Simulation summary

Task: estimate the hybrid DFT (HSE06) result for hexagonal Rb2MnF6.
Answer: ΔEf -2.80 eV per atom

Q: What does r2SCANh give for Sc2W3O12 (Pbcn, orthorhombic)?
A: The ΔEf is -2.78 eV per atom.
Experiment gives it a formation enthalpy of -4657 kJ/mol.

Task: estimate the r2SCAN+rVV10 result for PbNb2O6 (C2/c, monoclinic).
Answer: ΔEf -2.65 eV per atom

Task: estimate the optB86b-vdW result for CrB-type ZrAl (Cmcm, orthorhombic).
Answer: ΔEf -0.47 eV per atom
In experiments on it, the formation enthalpy is -106 kJ/mol (Knudsen effusion).

Q: What does DFT (r2SCAN) give for SrRh4Si3 (P4/mmm)?
A: The ΔEf is -0.91 eV per atom.

Q: What does DFT (r2SCAN) give for Ga2AlAsTe3 (P1, triclinic)?
A: The ΔEf is -0.43 eV per atom.

Task: estimate the DFT (r2SCAN) result for V4BeC2 (Cmcm, orthorhombic).
Answer: ΔEf -0.50 eV per atom

Task: estimate the DFT (r2SCAN) result for AgHg2AlTe4 (I-4).
Answer: ΔEf -0.31 eV per atom

Task: estimate the r2SCAN+rVV10 result for Pt7InSb2 (I4/mmm, tetragonal).
Answer: ΔEf -0.37 eV per atom

Q: What does DFT (r2SCAN) give for KBa8Pt4 (C2/m)?
A: The ΔEf is -0.66 eV per atom.

Task: estimate the DFT (r2SCAN) result for Co5Si3 (P63/mcm, hexagonal).
Answer: ΔEf -0.31 eV per atom

Task: estimate the DFT (r2SCAN) result for TlCu4Se3 (P4/mmm).
Answer: ΔEf -0.24 eV per atom

Q: What does r2SCANh give for Sr3CaO4 (Pm-3m)?
A: The ΔEf is -2.99 eV per atom.

Task: estimate the DFT (r2SCAN) result for Ba3Ir (Pnma).
Answer: ΔEf -0.14 eV per atom

Task: estimate the DFT (r2SCAN) result for Ce2O2(CN2) (P-3m1, trigonal).
Answer: ΔEf -2.28 eV per atom

Q: What does DFT (PBEsol) give for Ti4V3 (R-3m)?
A: The ΔEf is 0.11 eV per atom.